| Crystal | Space group | Case | Functional | Remark | Result | lab value |
|---|---|---|---|---|---|---|
| orthorhombic hafnium oxide (100) surface | Pmn21, no. 31 | 6.8 Å film | HSE06 | doubtful: two programs disagree under PBEsol | theoretical E_g (direct) 5.063 eV | bulk HfO2 (monoclinic, P21/c): smallest direct gap 5.61 eV (powder, 300 K, diffuse reflectance) |
| monoclinic RbCuO2 | C2/c, no. 15 | substitutional cesium impurity at the rubidium site (CsRb), 1 in 8 | r²SCAN | - | substitutional energy 0.05 eV | - |
| Y3N2 | R-3m | - | PBEsol | - | E_f -1.46 eV atom⁻¹ | - |
| Na2LaO6I | R-3 | Cl substituting for O, 1 in 18 | r²SCAN+D3(BJ)-ATM | - | total magnetic moment per cell 1 Bohr magnetons; maximum local spin moment 0.160 Bohr magnetons | - |